{"compound": "ScF3", "space_group": "P63/mmc", "method": "WC", "mean electron effective mass [electron masses]": 3.40}
{"compound": "OsIn₂", "space_group": "#70", "method": "PBEsol", "formation energy [eV per atom]": 0.34}
{"compound": "Cd₆S₄SeTe", "space_group": "#156", "method": "PET-OMat-S (machine-learned potential)", "shear modulus (Hill average) [GPa]": 15.58, "Young's modulus (Hill average) [GPa]": 42.12, "elastic constant C11 [GPa]": 68.66, "elastic constant C12 [GPa]": 38.40, "elastic constant C13 [GPa]": 33.19, "elastic constant C33 [GPa]": 79.06}
{"compound": "V₅AlC₂", "space_group": "#187", "method": "PET-OMAD-S (machine-learned potential)", "volume [Å³ per atom]": 11.5}
{"compound": "Cd₂InSbO₆", "space_group": "#146", "system": "uniaxial [0001] strain of +2.25%", "method": "HSE06", "mean electron effective mass [electron masses]": 0.21}
{"compound": "Cd2LaRh", "space_group": "Cmcm", "method": "OFR2", "remark": "doubtful: it includes the strain energy of another functional's geometry", "formation energy [eV per atom]": -0.53}
{"compound": "Ti₂InN", "space_group": "#194", "system": "under biaxial strain of +1.6% in the (101̄0) plane", "method": "r2SCAN", "lattice constant a [Å]": 3.064, "lattice constant c [Å]": 14.26, "density [g/cm³]": 6.352, "mean distance to the nearest neighbour [Å]": 2.323, "shortest distance from Ti to its first shell of neighbours [Å]": 2.093, "longest distance from Ti to its first shell of neighbours [Å]": 2.117, "measured": "unstrained Ti2InN (P63/mmc): a = 3.077, c = 14.021 Å (powder, X-ray diffraction), density = 6.54 g/cm³ (theoretical density from lattice parameters)"}
{"compound": "CsMgAlP2", "space_group": "C2/m", "method": "r2SCAN", "density [g/cm³]": 2.965, "mean distance to the nearest neighbour [Å]": 2.675, "lattice constant a [Å]": 13.42, "lattice constant b [Å]": 4.112, "lattice constant c [Å]": 10.11, "β of the conventional cell [°]": 98.82}